First-principles data

ordered Sr0.5Ca0.5Br2 [Cmmm] by G0W0+BSE → exciton binding energy (lowest direct state) 0.777 eV, n_BSE(589 nm) 1.767
InBPAs [Pmm2] by PBEsol+D3(BJ) → mean density of states in a window of roughly ±0.2 eV centred on EF 0.205 states/eV per atom
TaAsO5 [P4/nmm], -3.6% uniaxial strain along [110], other dimensions held by DFT (PBEsol) (remark: without LO-TO splitting) → highest Γ-point phonon frequency 1029 cm^-1
KF [P63/mmc] by HSE06+BSE → exciton binding energy (lowest direct state) 1.884 eV, lowest bright exciton energy 5.416 eV, n_BSE(589 nm) 1.433; vs measured: KF (Fm-3m): exciton binding energy 0.9 eV (tightly bound (Frenkel) exciton), refractive index 1.357 (n infinity, electronic limit, no wavelength)
MgCdZn4O6 [Pmm2] by DFT (r2SCAN) → atomic volume 12.5 Å³/atom
Ge2ClF5 [I4mm] by G0W0+BSE → exciton binding energy (lowest direct state) 1.662 eV, lowest bright exciton energy 4.957 eV, n_BSE(589 nm) 1.730
Ti2Ir [I4/mcm] by PET-MAD-S 1.6 (machine-learned potential) (remark: doubtful: the cell is unstable against strain in DFT) → Hill shear modulus 24.86 GPa, Hill Young's modulus EH 70.54 GPa, stiffness matrix element C11 174.9 GPa, stiffness matrix element C12 165.4 GPa, stiffness matrix element C13 78.31 GPa, stiffness matrix element C33 307.3 GPa
D03 Fe3Si, -2.4% uniaxial strain along [001] by DFT (r2SCAN) → magnetic moment 1.66 μB/atom; vs measured: unstrained Fe3Si (Fm-3m): saturation moment per atom 1.2 μB (saturation magnetization)